K2SiF6 (Fm-3m): calculated and measured properties

Volume: calculated: PET-MAD-S 1.6+D3(BJ) (machine-learned potential) 14.09 Å³/atom; DFT-LDA 13.11 Å³/atom; r2SCAN+rVV10 13.84 Å³/atom | expt.: 14.95 Å³/atom (298 K, diffraction)
Formation energy: calculated: r2SCAN+rVV10 -3.462 eV/atom | expt.: -2956 kJ/mol, or -3.4041 eV/atom (formation enthalpy, 298 K); -2956 kJ/mol, or -3.404 eV/atom (formation enthalpy, 298.15 K, National Bureau of Standards evaluated thermochemical data); -2966 kJ/mol, or -3.416 eV/atom (formation enthalpy, cubic)
Band gap: calculated: WC 8.15 eV; DFT (PBE) 8.16 eV; HSE06@PBE 10.44 eV; DFT-LDA 7.81 eV; r2SCAN+rVV10 8.72 eV; GLLB-SC 14.04 eV; HSE06 hybrid DFT 10.16 eV; GW (G0W0@PBE) 12.41 eV | expt.: 9.6 eV (optical gap, powder, 7.3 K, exciton peak in synchrotron VUV luminescence excitation spectrum)